compound & symmetry & case & theory & remark & result & observed \\
\hline
tetragonal Ge2Hf2Nb & P4/mbm, No. 127 & - & r2SCAN meta-GGA & - & average interband ε_2 from 800 to 2500 nm 29.4; spectrally averaged (700–1350 nm) volume-normalised absorption of a small nanosphere in water 5.7 μm² per μm³; spectrally averaged (400–700 nm) volume-normalised absorption of a small nanosphere in water 12.9 μm² per μm³ & - \\
Ti2SnO6 & P-31m & - & r2SCAN meta-GGA & - & maximum over directions of the r2SCAN lattice thermal conductivity (LTC) at 300 K 8.29 W m⁻¹ K⁻¹ & - \\
BaZnSb2 & I4/mmm & (102) surface & r2SCAN meta-GGA & - & specific surface energy 0.48 J/m2 & - \\
Ti3Ga3C & Fd-3m & - & r2SCAN meta-GGA & - & magnetic moment per atom 0.00 μB/atom & - \\
orthorhombic CuF6Sr2 & Cmce, No. 64 & - & r2SCAN+U & - & volume 14.9 Å^3/atom & volume = 14.88 Å³/atom (diffraction) \\
orthorhombic Pd2PrSn4 & Cmcm, No. 63 & - & r2SCAN+rVV10 & 4f moments left out & magnetic moment per atom 0.00 μB/atom & - \\
monoclinic BaO7Te3 & P2_1/c, No. 14 & - & r2SCAN meta-GGA & - & heat of formation -1.56 eV/atom & - \\
L12 Ag3Mg & Pm-3m, No. 221 & - & r2SCAN with the coupling to phonons & - & linear specific heat coefficient at the r2SCAN level 3.13 mJ/(mol K²) & - \\